DFT results

MgZrF6 (R-3)
functional: GGA-PBEsol
density: 2.992 g/cm3
mean nearest-neighbour distance: 1.990 Å
lattice parameter a: 5.648 Å
lattice constant c: 13.84 Å
⟨d$_{NN}$⟩ (Zr site, 6-fold coordination): 2.007 Å

Hf3SnO8 (P2)
functional: PBEsol+D3(BJ)-ATM
formation energy from the elements: -3.10 eV atom⁻¹

beta-Si$_3$N$_4$
functional: PET-OMAD-S (machine-learned potential)
softest optical mode frequency at q = 0 (negative if unstable): 172.5 cm⁻¹

Na2LaBiTeS3 (Pm), +1% uniaxial strain along [001], other dimensions held
functional: MACE-MPA-0+D3(BJ) (machine-learned potential)
ΔE vs. the undeformed cell: 0.595 meV atom⁻¹
tension-positive uniaxial stress: 0.719 GPa

RuNO2F6 (Cmmm)
functional: r2SCANh
net spin moment: 0.30 μ_B/atom

InGa2Al2Sb5 (Cm)
functional: PET-OMat-S (machine-learned potential)
formation energy from the elements: -0.13 eV atom⁻¹

TlPbI$_3$ (I4/mcm)
functional: GGA-PBEsol
effective mass of electrons: 0.16 mₑ

La$_2$Se$_3$ (P2$_1$/m)
functional: GGA-PBEsol
softest optical mode frequency at q = 0 (negative if unstable): 55.70 cm⁻¹
isotropic average of the lattice thermal conductivity tensor at 300 K: 2.424 W/mK
κ$_l$,avg (300 K, no isotope scattering): 2.443 W/mK

CuAu-ordered CuAlSe$_2$ (P$\bar{4}$m2), ε_[110] = -0.8%, uniaxial
functional: HSE06+D3
remark: without LO-TO splitting
highest-frequency Γ mode without LO–TO splitting: 385 cm⁻¹

PdPt$_2$As$_2$ (R$\bar{3}$m)
functional: HSE
theoretical energy gap: 0.00 eV

La$_6$IrO$_{12}$ (R$\bar{3}$), +2.4% uniaxial deformation along [0001], cell otherwise fixed
functional: r²SCAN
softest optical mode frequency at q = 0 (negative if unstable): 81.86 cm⁻¹

YRu2P2 (I4/mmm), +2.25% shear strain between [100] and [001]
functional: PBEsol+DMFT
largest long-lived d-shell local moment in the paramagnetic state: 0.042 μB
largest unscreened (instantaneous) d-shell local moment: 1.441 μB
mass enhancement m*/m: 1.072

ZrTiW (Imma)
functional: GGA-PBEsol
electron-phonon resistivity at 300 K: 57.4 uOhm cm

KInO2 (P63/mmc)
functional: HSE
theoretical direct gap E$_g$,dir: 3.814 eV
Voigt–Reuss–Hill shear modulus: 51.59 GPa
Young's modulus (Voigt–Reuss–Hill average): 131.9 GPa
elastic tensor component C$_{11}$: 198.6 GPa
elastic tensor component C$_{12}$: 78.13 GPa
elastic tensor component C$_{13}$: 43.23 GPa

KCd$_2$InSe$_4$ (I$\bar{4}$2m), +3% equibiaxial strain in (001), other strain components zero
functional: r²SCAN
theoretical direct gap E$_g$,dir: 0.834 eV

GeSSe (I2$_1$2$_1$2$_1$)
functional: M06-2X
theoretical energy gap: 5.51 eV

Pd2Tl3 (P-3m1)
functional: GGA-PBEsol
remark: without LO-TO splitting
highest-frequency Γ mode without LO–TO splitting: 151 cm⁻¹

LaCu$_2$InO$_4$ (P$\bar{3}$m1), +1.5% equibiaxial strain in (0001)
functional: r2SCAN+rVV10
ΔE vs. the undeformed cell: 3.416 meV atom⁻¹
average in-plane normal stress (+ tensile, − compressive): 2.268 GPa

Au$_2$InAlS$_2$Se$_2$ (C2)
functional: PBEsol+D3
remark: doubtful: it includes the strain energy of another functional's geometry
formation energy from the elements: -0.38 eV atom⁻¹

CsScS$_2$ (P6$_3$/mmc)
functional: HISS
volume per atom: 25.6 Å^3/atom

NiAgCu$_2$ (P2/m)
functional: GGA-PBEsol
remark: without LO-TO splitting
highest-frequency Γ mode without LO–TO splitting: 274 cm⁻¹

ZrIrBi (F$\bar{4}$3m)
functional: GGA-PBEsol
harmonic average of the effective mass of holes over crystal directions: 0.176 mₑ
Voigt–Reuss–Hill shear modulus: 61.39 GPa
Young's modulus (Voigt–Reuss–Hill average): 161.8 GPa
elastic tensor component C$_{11}$: 231.2 GPa
elastic tensor component C$_{12}$: 105.9 GPa

SiSe$_2$ (Fdd2), constrained to the GeSe$_2$ lattice
functional: WC
theoretical direct gap E$_g$,dir: 1.960 eV

KLu$_2$FeSe$_6$ (R$\bar{3}$)
functional: HSE
density of states within about 0.2 eV of the Fermi energy: 0.254 states/eV per atom
spin polarization near E$_F$: 68.43 %
maximum site-projected spin moment: 3.868 μB

Cd2GeO4 (I-42m)
functional: r²SCAN
volume per atom: 16.2 Å^3/atom
observed: Cd2GeO4 (Pnma): volume = 13.54 Å³/atom (diffraction)

In$_4$BP$_5$ (R3m)
functional: GGA-PBEsol
remark: without LO-TO splitting
highest-frequency Γ mode without LO–TO splitting: 709 cm⁻¹

VRuPtAu (Pmmm)
functional: r²SCAN
remark: doubtful: the cell and its end members may not have kept one structure
ΔH$_{mix}$ relative to VRuPt$_2$ (P4/mmm) and VRuAu$_2$ (P4/mmm): 46.28 meV atom⁻¹

NaGa$_4$ (I4/mmm)
functional: r²SCAN
density: 5.122 g/cm3
mean nearest-neighbour distance: 2.673 Å
lattice parameter a: 4.191 Å
⟨d$_{NN}$⟩ (Na site, 16-fold coordination): 3.348 Å
observed: a = 4.23, c = 11.272 Å (diffraction)

Zn$_2$Si (Fm$\bar{3}$m)
functional: LDA+SOC
density of states within about 0.2 eV of the Fermi energy: 0.226 states/eV per atom
mean Fermi speed: 10.24 10⁵ m/s

YGa (Cmcm)
functional: DFT-LDA
volume per atom: 22.3 Å^3/atom
observed: volume = 23.79 Å³/atom (diffraction)

PbCdSn$_2$Se$_4$ (Pmmm)
functional: DFT-LDA
formation energy from the elements: -0.42 eV atom⁻¹

CaMnSi$_2$O$_6$ (R$\bar{3}$)
functional: HSE
net spin moment: 0.50 μ_B/atom